First-principles data

Rb₄PCl [P6̄m2, No. 187] by DFT (PBEsol) => formation enthalpy -0.70 eV/atom
Si₂COS [Cc, No. 9] by GLLB-SC => calculated direct band gap 4.754 eV
half-Heusler ScNiBi [F-43m], -2.4% biaxial strain in the (001) plane by SevenNet-0 (machine-learned potential) => wavenumber of the lowest-lying optical phonon at the Brillouin zone centre (negative if imaginary) 134.4 cm^-1
CrTaN₂ [P6̄, No. 174] by DFT (PBE) => density of electronic states g(E) within roughly 0.4 eV on either side of the Fermi level 0.452 states/eV per atom, DOS spin polarization near E_F 65.41 %, maximum site-projected spin moment 1.706 μB
ZnGaInO₄ [R3m, No. 160], biaxially strained by +1.6% in the (0001) plane by PET-MAD-S 1.6 (machine-learned potential) => strain energy per atom 4.810 meV per atom, average in-plane stress (tensile positive) 4.068 GPa
Pb [Im3̄m, No. 229] by optB86b-vdW => calculated bandgap energy 0.00 eV [measured: Pb (Fm-3m): band gap = 0 eV (a metal, no gap)]
ordered Ge₀.₅Si₀.₅O₂ [C2, No. 5], biaxially strained by -1.2% in the (001) plane by DFT (PBE) => strain energy per atom 1.058 meV per atom, average in-plane stress (tensile positive) -0.852 GPa
ordered SnS₀.₅Se₁.₅, 2D sheet by PBE0@PBE => calculated direct band gap 2.192 eV
SnZr₂HfS₈ [C2/m, No. 12], biaxially strained by +1.5% in the (001) plane by DFT (PBE) => mean atomic volume 24.6 Å³ per atom
BiSbS₃ [R3m, No. 160] by PBE+D3(BJ) => bulk modulus B 38 GPa
Al₂ScN₃ [P6₃mc, No. 186], under +3.38% shear between [11̄00] and [112̄0] by DFT (r2SCAN) => strain energy per atom 4.081 meV per atom, σ_shear 3.309 GPa
HfNb2CN2 [Imm2], -2.4% uniaxial strain along [010] by DFT (PBEsol) => mean atomic volume 10.9 Å³ per atom
MnNaAsO₄ [Pnma, No. 62], under +2.4% shear between [010] and [100] by DFT (PBE) (remark: not the ground state) => maximum site-projected spin moment 4.098 μB, strain energy per atom 0.606 meV per atom, σ_shear 0.605 GPa
B₃PAs₂ [Imm2, No. 44], biaxially strained by +2.4% in the (100) plane by DFT (PBEsol) => mean atomic volume 13.4 Å³ per atom
K₂N₂O₃S₃ [Pm, No. 6] by SCAN (remark: doubtful: it includes the strain energy of another functional's geometry) => formation enthalpy -0.51 eV/atom
beta-TiCl₃ [P6₃/mcm, No. 193] by PBE+D3(BJ) => maximum site-projected spin moment 0.138 μB
Ta4V3C7 [R-3m] by DFT (PBE) => formation enthalpy -0.54 eV/atom
Os₄Al₁₃ [C2/m, No. 12] by PET-OMat-S (machine-learned potential) => mean atomic volume 15.6 Å³ per atom
WTiS₃Se [P3m1, No. 156], biaxially strained by +1.5% in the (0001) plane by PBE+D3(BJ) => mean atomic volume 18.8 Å³ per atom
LiBi2NbO6 [Pm], +3% biaxial strain in the (010) plane by DFT (PBEsol) => largest Li–ligand distance in the first coordination shell 2.159 Å, lattice strain perpendicular to the (010) planes -2.286 %
Ru₂TaTi [P4/mmm, No. 123], biaxially strained by +2% in the (110) plane by AM05 => mean atomic volume 15.0 Å³ per atom
Al₂CoO₄ spinel, uniaxially strained by -3.6% along [110] by DFT (r2SCAN) => magnetic moment 0.00 μB/atom
GeSc4Te7 [P-3m1] by rev-vdW-DF2 => calculated bandgap energy 0.39 eV
AlGaO₃ [Cm, No. 8], biaxially strained by +1% in the (001) plane by PBE+D3(BJ) => hole conductivity effective mass (directional harmonic mean) 4.596 m0
ordered Sn₀.₂₅Si₀.₇₅O₂ [C2, No. 5], biaxially strained by -2.4% in the (001) plane by MACE-MPA-0 (machine-learned potential) => mean atomic volume 16.3 Å³ per atom
VNaO₂ [C2/m, No. 12] by DFT (r2SCAN) => density of electronic states g(E) within roughly 0.4 eV on either side of the Fermi level 0.399 states/eV per atom, maximum site-projected spin moment 1.722 μB [measured: ordered moment = 0.98 μB (powder, for V)]
ferruccite (NaBF₄) [Cmcm, No. 63], biaxially strained by -1% in the (001) plane by DFT (PBE) => largest B–ligand distance in the first coordination shell 1.418 Å, lattice strain perpendicular to the (001) planes 0.327 %
rock-salt NaBr [Fm-3m] by DFT (PBEsol) => formation enthalpy -1.67 eV/atom [measured: formation enthalpy = -361 kJ/mol (cubic, 298 K)]
PtTi₆ZrSi₈ [Pm, No. 6] by DFT (r2SCAN) => formation enthalpy -0.71 eV/atom
SnZnPAs [Pmm2, No. 25] by DFT (PBE) => largest As–ligand distance in the first coordination shell 2.637 Å
HfSi2C3 [P3m1] by SevenNet-0 (machine-learned potential) (remark: without LO-TO splitting) => highest Γ-point phonon frequency 835 cm^-1
Al₂Se₃ [R3, No. 146], biaxially strained by +2.25% in the (0001) plane by PBE+D4 => mean atomic volume 25.2 Å³ per atom [measured: unstrained Al2Se3 (Cc): volume = 24.63 Å³/atom (diffraction)]